Calculated properties

formula, symmetry, case, lab value, theory, result
trigonal MgBa2H6, #164, -, -, HSE06, formation energy -0.52 eV per atom
KBiO2, C2/c, -, -, r2SCAN, density 6.08 g/cm³; energy above competing phases -42 meV/atom; cohesive energy 3.70 eV/atom
monoclinic BeSiAsP, #9, carriers: electrons, -, HSE06, "least vertical distance from the electrons' band to the next, near its edge, in HSE06, up to 5 eV 0.00 eV"
Bi3PdTa12O36, P1, -, -, r2SCAN, density 8.63 g/cm³; energy above competing phases 57 meV/atom; cohesive energy 6.70 eV/atom
orthorhombic BeTi3P2, #62, -, -, r2SCAN+rVV10, bulk modulus 167 GPa
Cu6TiVSe8, F-43m, -, -, r2SCAN, magnetic moment 0.00 μB per atom
orthorhombic GaCuTeS (110), #24, -, -, "HSE06, as a correction to r2SCAN+rVV10", ionisation energy by HSE06 5.45 eV; electron affinity by HSE06 4.10 eV
1T-Gd2CCl2, -, -, "band gap 0.39 eV (layered trigonal MXene-type, powder, UV-vis-NIR diffuse reflectance)", HSE06, computed band gap 1.45 eV
monoclinic Nb2ZrTe6, #12, -, -, r2SCAN+rVV10, formation energy -0.66 eV per atom
orthorhombic Al2NiY, #63, -, -, PBEsol, density 4.82 g/cm³; energy above competing phases -34 meV/atom; states at Fermi level 0.44 per eV per atom
monoclinic SnRhS (010), #14, -, -, r2SCAN, surface energy 1.10 J/m²
monoclinic Bi4GeS7 (001), #12, against: CdTe, -, r2SCAN+rVV10, semilocal ionisation energy 5.09 eV; semilocal electron affinity 4.26 eV
monoclinic La12Y11AlO48, #8, -, -, r2SCAN, magnetic moment 0.00 μB per atom
orthorhombic VTa2B4, #71, -, -, r2SCAN, bulk modulus 295 GPa
MgSnSb2, I-42d, no spin, -, r2SCAN+rVV10, density 4.68 g/cm³; cohesive energy 2.91 eV/atom
monoclinic ordered BeSiAs0.5P1.5, #5, carbon interstitial defect, -, "r2SCAN, against HSE06's band edges", "defect's donor level, below the conduction-band bottom 0.83 eV; defect's acceptor level, above the valence-band top 1.53 eV; defect's deepest level, from the nearer band edge 0.83 eV"
Pr7TiNi8Bi8, F-43m, -, -, HSE06, density 9.33 g/cm³
La2CoO4, P42/ncm, (111) surface, -, r2SCAN, surface energy 1.01 J/m²
hexagonal PtMg2Si, #194, -, -, r2SCAN, magnetic moment 0.00 μB per atom
tetragonal BeMgSi2As4, #82, -, -, r2SCAN, density 3.82 g/cm³; energy above competing phases 46 meV/atom; cohesive energy 3.60 eV/atom
cubic Hg27PS26, #216, -, -, HSEsol, density 7.73 g/cm³; energy above competing phases 23 meV/atom
tetragonal ZrKCs2OF5, #107, -, -, DD-r2SCANH with spin-orbit coupling, computed band gap 9.25 eV
perovskite ZnGeO3, #62, -, -, G0W0@r2SCAN, "computed excess of the least direct gap over the band gap by G0W0, before the exciton 0.00 eV"
orthorhombic GaKSb4, #62, -, -, r2SCAN+rVV10, density 5.12 g/cm³; cohesive energy 2.81 eV/atom